Simulation summary

Formula & Theory & Volume [Å³/atom] & experiment \\
\hline
C54-TiSi2 & PET-OMat-S (machine-learned potential) & 14.1 & volume = 14.14 Å³/atom (diffraction) \\